NBT (space group R3, rhombohedral), neutral bismuth-on-titanium antisite (6-fold site), 40 atoms per supercell
functional: r2SCAN+D3(BJ)
total spin magnetic moment of the cell: 1 μB
maximum spin magnetic moment on a single atom: 0.146 μB

PtPd5Si3 (space group Amm2, orthorhombic), (010) surface plane, film thickness 22.2 Å
functional: r2SCAN meta-GGA
electron work function: 4.68 eV

rock salt strontium telluride, (110) surface plane, film thickness 7.0 Å
functional: HSEsol
theoretical direct band gap: 1.656 eV
experimental value: bulk SrTe (Fm-3m): smallest direct gap 3.6 eV (optical spectroscopy)

Sn2PbSi (space group Pmm2)
functional: PBE+D3(BJ)
average DOS within approximately ±0.4 eV of the Fermi level: 0.136 states/eV per atom

D023 ZrAl3 (space group I4/mmm)
functional: r2SCAN meta-GGA
a-axis lattice constant: 4.002 Å
c lattice constant: 17.18 Å
ρ_calc: 4.156 g/cm3
average nearest-neighbor distance: 2.831 Å
average distance from Zr to its 12 nearest neighbors: 2.902 Å
experimental value: a = 3.998, c = 17.28 Å (diffraction), density 4.1 g/cm³ (tetragonal)

beta-sodium disulfide (space group P63/mmc, hexagonal)
functional: DFT (PBEsol)
remark: doubtful: it includes the strain energy of another functional's geometry
heat of formation: -0.85 eV/atom
experimental value: formation enthalpy -398 kJ/mol for Na2S2 (powder, 298.15 K, experimental value quoted from the National Bureau of Standards tables)

CrGeTe2 (space group Pnnm, orthorhombic), (001) surface plane, film thickness 4.1 Å
functional: DFT (PBE)
average DOS within approximately ±0.2 eV of the Fermi level: 0.254 states/eV per atom
spin polarisation near the Fermi level: 99.63 %
maximum spin magnetic moment on a single atom: 3.422 μB

Ta2NbN3 (space group Pmc21)
functional: rSCAN
average DOS within approximately ±0.4 eV of the Fermi level: 0.112 states/eV per atom